PBEsol predicts that Co₂NiCu₂ (space group C2/m) (uniaxial [010] strain of -2%) has a lattice constant a of 8.252 Å, a lattice constant b of 2.417 Å, a lattice constant c of 6.101 Å, a density of 9.441 g/cm³, a mean distance to the nearest neighbour of 2.395 Å and a shortest distance from Co to its first shell of neighbours of 2.361 Å.
In experiments on K2Ti4O9 (C2/m), a = 18.25, b = 3.79, c = 12.01 Å (on the paper's own axes). HSE06 predicts that potassium tetratitanate (space group C2/m) (4 GPa) has a lattice constant a of 17.88 Å, a lattice constant b of 3.744 Å, a lattice constant c of 11.88 Å, a density of 3.605 g/cm³, a mean distance to the nearest neighbour of 1.923 Å and a shortest distance from Ti to its first shell of neighbours of 1.695 Å.